At the MACE-MPA-0 (machine-learned potential) level, tetragonal CeB5C in P4mm, No. 99 shows a volume of 10 Å³/atom.

As measured, KCr3O8 (C2/m) has a volume of 14.85 Å³/atom (diffraction). According to DFT-PBEsol, monoclinic KCr3O8 in C2/m, No. 12 has a volume of 15 Å³/atom.

According to PET-MAD-S 1.6 (machine-learned potential), rhombohedral GaBNAs in R3m, No. 160 has a volume of 13 Å³/atom.

According to DFT-PBE, trigonal ZrWN2 in P-3m1, No. 164 has a volume of 11 Å³/atom.

In experiments on unstrained SrC2N2S2 (C2/c), the volume is 19.12 Å³/atom (diffraction). At the DFT-PBEsol level, monoclinic SrC2N2S2 in C2/c, No. 15 (-1.6% uniaxial strain along [010]) shows a volume of 18 Å³/atom.

At the PET-OMat-S (machine-learned potential) level, tetragonal ScYAl2N4 in P4/mmm, No. 123 shows a volume of 11 Å³/atom.

At the CHGNet 0.3.0 (machine-learned potential) level, tetragonal HfMoO5 in I4mm, No. 107 shows a volume of 19 Å³/atom.

Measurements on MoP (P-6m2) find a volume of 14.35 Å³/atom (diffraction). At the MACE-MPA-0 (machine-learned potential) level, tetragonal MoP in I41md, No. 109 shows a volume of 14 Å³/atom.

At the DFT-r2SCAN level, tetragonal NbP in I41md, No. 109 (+2.25% biaxial strain in the (001) plane) shows a volume of 16 Å³/atom.

In experiments on Se (P3121), the volume is 26.10 Å³/atom (diffraction). According to PBE+D4, trigonal Se in P3121, No. 152 has a volume of 24 Å³/atom.

At the SevenNet-0 (machine-learned potential) level, monoclinic GaInN2 in C2/m, No. 12 shows a volume of 12 Å³/atom.

At the PBE+rVV10L level, orthorhombic TaNb3Bi4 in Pmm2, No. 25 shows a volume of 23 Å³/atom.

At the PET-OMat-S (machine-learned potential) level, orthorhombic Nb2CrSi6 in C222, No. 21 shows a volume of 14 Å³/atom.

According to DFT-PBEsol, rhombohedral Na2Li2TeSe in R3m, No. 160 has a volume of 25 Å³/atom.

At the DFT-PBE level, cubic TiMo6Al in Pm-3, No. 200 (+3% uniaxial strain along [111]) shows a volume of 16 Å³/atom.

When unstrained TiCu (P4/nmm) is measured, the volume is 14.22 Å³/atom (diffraction). At the EAM (force field) level, B11 TiCu (-0.75% biaxial strain in the (110) plane) shows a volume of 15 Å³/atom.